Calculated properties

In the lab, Pb5Ge3O11 (P3) shows a C33 of 93 GPa (298 K, ultrasonic pulse superposition), a C44 of 22.4 GPa (298 K, ultrasonic pulse superposition) and a C66 of 21.1 GPa (298 K, ultrasonic).
Task: estimate the HSE06 hybrid DFT result for trigonal lead germanate (space group #143).
Answer: elastic stiffness coefficient c33 68.8 GPa, elastic stiffness coefficient c44 18.5 GPa and elastic stiffness coefficient c66 20.2 GPa

Q: What does B3LYP give for zinc-blende cadmium selenide?
A: The elastic stiffness coefficient c33 is 58.5 GPa, the elastic stiffness coefficient c44 is 24.0 GPa and the elastic stiffness coefficient c66 is 24.0 GPa.

Q: What does revPBE+D3 give for Mn3O4 (space group I41/amd) (remark: D3 may have made this false)?
A: The elastic stiffness coefficient c33 is 142 GPa, the elastic stiffness coefficient c44 is 41.3 GPa and the elastic stiffness coefficient c66 is 21.1 GPa.

Experimentally, MoSi2 (I4/mmm) has a C33 of 514.5 GPa, a C44 of 207 GPa (C11b, single crystal, 0 K values) and a C66 of 200 GPa (C11b, single crystal, 0 K values).
Task: estimate the GGA-PBEsol result for alpha-molybdenum disilicide (space group #139).
Answer: elastic stiffness coefficient c33 525 GPa, elastic stiffness coefficient c44 206 GPa and elastic stiffness coefficient c66 202 GPa

Task: estimate the rev-vdW-DF2 result for forsterite (magnesium orthosilicate) (space group #62).
Answer: elastic stiffness coefficient c33 312 GPa, elastic stiffness coefficient c44 77.6 GPa and elastic stiffness coefficient c66 65.0 GPa

Q: What does BEEF-vdW give for monoclinic lanthanum phosphate (space group #14)?
A: The elastic stiffness coefficient c33 is 147 GPa, the elastic stiffness coefficient c44 is 42.7 GPa and the elastic stiffness coefficient c66 is 43.0 GPa.

In the lab, NbO2 (I41/a) shows a C33 of 388 GPa (single crystal, 293 K), a C44 of 94 GPa (low-temperature phase (distorted rutile), single crystal, low temperature) and a C66 of 57 GPa (single crystal, 293 K).
Task: estimate the revPBE+D3 result for body-centered tetragonal niobium dioxide (space group #88).
Answer: elastic stiffness coefficient c33 367 GPa, elastic stiffness coefficient c44 83.3 GPa and elastic stiffness coefficient c66 43.1 GPa

Q: What does vdW-DF2 give for hexagonal diiron phosphide (space group #189)?
A: The elastic stiffness coefficient c33 is 250 GPa, the elastic stiffness coefficient c44 is 73.2 GPa and the elastic stiffness coefficient c66 is 73.6 GPa.

In the lab, HgIn2Te4 (I-42m) shows a C33 of 44.7 GPa (defect stannite, single crystal, 77 K, ultrasonic), a C44 of 21.4 GPa (defect stannite, single crystal, 77 K, ultrasonic) and a C66 of 24.1 GPa (defect stannite, single crystal, 77 K, ultrasonic).
Task: estimate the r2SCAN0 result for defect stannite HgIn2Te4.
Answer: elastic stiffness coefficient c33 39.8 GPa, elastic stiffness coefficient c44 19.4 GPa and elastic stiffness coefficient c66 27.0 GPa

Task: estimate the revPBE+D3 result for SmScO3 (space group Pnma).
Answer: elastic stiffness coefficient c33 277 GPa, elastic stiffness coefficient c44 84.1 GPa and elastic stiffness coefficient c66 102 GPa

Experiment gives BP (F-43m) a C44 of 160 GPa (293 K).
Q: What does PBE+D3 give for zinc-blende boron phosphide (space group #216)?
A: The elastic stiffness coefficient c33 is 351 GPa, the elastic stiffness coefficient c44 is 194 GPa and the elastic stiffness coefficient c66 is 194 GPa.

Task: estimate the HSE06 hybrid DFT result for Ti3GeC2 (space group P63/mmc).
Answer: elastic stiffness coefficient c33 367 GPa, elastic stiffness coefficient c44 148 GPa and elastic stiffness coefficient c66 146 GPa